Computed values

SCAN gives CsKH2Cl4 in I422 (on the lattice of CsKH2Br4) (remark: doubtful) a harmonic average of the effective mass of holes over crystal directions of 2.003 mₑ. DFT-r2SCAN predicts that Cs2ZrClBr5 in I4mm (remark: doubtful) has a harmonic average of the effective mass of holes over crystal directions of 1.353 mₑ. DFT-r2SCAN predicts that Cu3TaS3Te in R3m has a harmonic average of the effective mass of holes over crystal directions of 0.628 mₑ. DFT (LDA) predicts that LiZnBN2 in I-4m2 has a harmonic average of the effective mass of holes over crystal directions of 0.853 mₑ, a Hill-averaged shear modulus G_H of 23.65 GPa, a Young's modulus (Voigt–Reuss–Hill average) of 66.11 GPa, a C11 of 138.6 GPa and a C12 of 63.31 GPa. DFT-PBEsol gives Al4As3Sb in I212121 a harmonic average of the effective mass of holes over crystal directions of 0.215 mₑ, a Hill-averaged shear modulus G_H of 36.03 GPa, a Young's modulus (Voigt–Reuss–Hill average) of 91.56 GPa, a maximum zone-centre vibrational frequency of the computational cell of 371.4 cm⁻¹, a median photon energy of the optical transitions of 3.976 eV and a total energy with respect to the P-4m2-ordered phase of -3.668 meV/atom. r2SCAN+rVV10+SOC gives Cd3Zn5S6Te2 in P3m1 a harmonic average of the effective mass of holes over crystal directions of 0.285 mₑ. DFT-r2SCAN predicts that Ag2CdGeS3Te in Pm has a harmonic average of the effective mass of holes over crystal directions of 0.714 mₑ and a total energy with respect to the Cm-ordered phase of 3.802 meV/atom. DFT (LDA) predicts that AuNCO in Cmcm (remark: doubtful) has a harmonic average of the effective mass of holes over crystal directions of 0.464 mₑ. rev-vdW-DF2 predicts that orthorhombic germanium monoselenide ([010] axis strained uniaxially by -1.5%) has a harmonic average of the effective mass of holes over crystal directions of 0.357 mₑ, a total energy per atom referenced to zero strain of 0.846 meV/atom and a uniaxial stress (tension positive) of -0.744 GPa. optB88-vdW predicts that C10H9N3 in P-1 (remark: doubtful) has a harmonic average of the effective mass of holes over crystal directions of 4.795 mₑ. DFT-r2SCAN predicts that chalcopyrite magnesium germanium phosphide has a harmonic average of the effective mass of holes over crystal directions of 0.308 mₑ and a median photon energy of the optical transitions of 4.698 eV. DFT-r2SCAN predicts that Rb3KCu2As2 (rubidium potassium copper arsenide) in Pm (lattice parameters set to Rb3KCu2P2 values) has a harmonic average of the effective mass of holes over crystal directions of 2.014 mₑ. DFT-r2SCAN gives Na2HCl in P4/mmm a harmonic average of the effective mass of holes over crystal directions of 1.402 mₑ, a Hill-averaged shear modulus G_H of 17.76 GPa, a Young's modulus (Voigt–Reuss–Hill average) of 43.30 GPa, a C11 of 49.68 GPa and a C12 of 17.85 GPa. DFT-r2SCAN gives SrAuO2 (strontium gold oxide) in C2/m ([010] axis strained uniaxially by -1.5%) (remark: doubtful) a harmonic average of the effective mass of holes over crystal directions of 1.427 mₑ. DFT-r2SCAN gives chalcopyrite copper gallium disulfide ([110] axis strained uniaxially by -2%) a harmonic average of the effective mass of holes over crystal directions of 0.475 mₑ, a total energy per atom referenced to zero strain of 2.515 meV/atom and a uniaxial stress (tension positive) of -2.169 GPa. When unstrained CuGaS2 (I-42d) is measured, the hole mass is 0.69 m_e (single crystal, Hall-effect analysis). MS2 gives Ba2AlBiO6 (barium aluminum bismuth oxide) in Fm-3m (remark: doubtful: the gap is so narrow that the bands may be inverted) a harmonic average of the effective mass of holes over crystal directions of 0.973 mₑ. DFT-PBEsol predicts that InGa3N4 in R3m (+3% shear strain between [0001] and [1-100]) has a harmonic average of the effective mass of holes over crystal directions of 0.306 mₑ, a total energy per atom referenced to zero strain of 2.509 meV/atom and a tangential stress of 2.184 GPa. DFT-PBEsol gives Sr2TaNO3 in Immm (8 GPa) a harmonic average of the effective mass of holes over crystal directions of 0.316 mₑ. SCAN+rVV10 predicts that HfSnPtS6 in P3m1 has a harmonic average of the effective mass of holes over crystal directions of 1.415 mₑ. DFT (LDA) predicts that C28H22O2S4 in P21/c (1.5 GPa) has a harmonic average of the effective mass of holes over crystal directions of 1.338 mₑ. DFT-r2SCAN predicts that wurtzite-kesterite copper zinc silicon sulfide ([100] axis strained uniaxially by -1.5%) has a harmonic average of the effective mass of holes over crystal directions of 0.869 mₑ, a total energy per atom referenced to zero strain of 2.023 meV/atom and a uniaxial stress (tension positive) of -2.360 GPa. rVV10 gives YHCl2 in P63/mmc ([1-100] axis strained uniaxially by -0.5%) a harmonic average of the effective mass of holes over crystal directions of 1.517 mₑ, a total energy per atom referenced to zero strain of 0.158 meV/atom and a uniaxial stress (tension positive) of -0.515 GPa. DFT-PBEsol predicts that cadmium dolomite (CdMgC2O6) (remark: doubtful) has a harmonic average of the effective mass of holes over crystal directions of 2.694 mₑ. DFT-PBEsol predicts that Ga4Al3InAs6P2 in Cm has a harmonic average of the effective mass of holes over crystal directions of 0.171 mₑ. DFT (LDA) gives CO2 in Pbcn (at 4.5 GPa) (remark: doubtful) a harmonic average of the effective mass of holes over crystal directions of 1.999 mₑ. DFT-r2SCAN gives CaBi2ZrO6 (calcium bismuth zirconium oxide) in P-6m2 a harmonic average of the effective mass of holes over crystal directions of 1.421 mₑ. DFT-PBEsol gives alpha-cristobalite silicon dioxide (under +1.5% shear between [001] and [110]) a harmonic average of the effective mass of holes over crystal directions of 1.790 mₑ, a total energy per atom referenced to zero strain of 0.744 meV/atom and a tangential stress of 1.067 GPa. DFT-HSE06 predicts that MgY2O4 (magnesium yttrium oxide) in Cmce (remark: doubtful) has a harmonic average of the effective mass of holes over crystal directions of 1.741 mₑ. DFT-PBEsol predicts that monoclinic Ba2BiTaO6 (-3% (010) biaxial strain) has a harmonic average of the effective mass of holes over crystal directions of 0.400 mₑ and a half-trace of the in-plane stress tensor (compression negative) of -8.342 GPa. rev-vdW-DF2 gives Al2Te2S3 in C2/m (remark: doubtful) a harmonic average of the effective mass of holes over crystal directions of 0.213 mₑ. DFT-r2SCAN predicts that strontium peroxide in Pnma (+1.5% (010) biaxial strain, out-of-plane dimension fixed) has a harmonic average of the effective mass of holes over crystal directions of 1.691 mₑ, a total energy per atom referenced to zero strain of 2.880 meV/atom and a half-trace of the in-plane stress tensor (compression negative) of 2.043 GPa. DFT-PBEsol gives brookite (titania) (-1.5% (001) biaxial strain) a harmonic average of the effective mass of holes over crystal directions of 1.420 mₑ, a total energy per atom referenced to zero strain of 5.079 meV/atom and a half-trace of the in-plane stress tensor (compression negative) of -4.713 GPa. Experiment gives unstrained TiO2 (anatase, I41/amd) a hole mass of 0.8 m_e (298 K).